Calculated properties

DFT (PBEsol) run on SbBN₂ (P3m1) finished: volume = 10.6 Å³/atom
DFT (PBEsol) run on WSiC₂ (P3m1), +1.5% biaxial strain in the (0001) plane finished: volume = 11.7 Å³/atom
PBE+D3(BJ) run on TiSn₂Se₆ (R-3) finished: volume = 23.9 Å³/atom
CHGNet 0.3.0+D3(BJ) (machine-learned potential) run on B3 AlAs finished: volume = 22.5 Å³/atom [experiment: volume 22.67 Å³/atom (diffraction)]
DFT (PBE) run on NbVO₅ (Pmn2₁), -2% uniaxial strain along [010] finished: volume = 13.3 Å³/atom
CHGNet 0.3.0 (machine-learned potential) run on LaCu₄Ni (Cmmm), -3% biaxial strain in the (001) plane finished: volume = 14.9 Å³/atom
DFT (PBEsol) run on ordered Zn₀.₅Cd₀.₅Se (P3m1) finished: volume = 25.2 Å³/atom
rigid-ion Morse (force field) run on SnSi3O8 (Fmm2), at 3 GPa finished: volume = 19.8 Å³/atom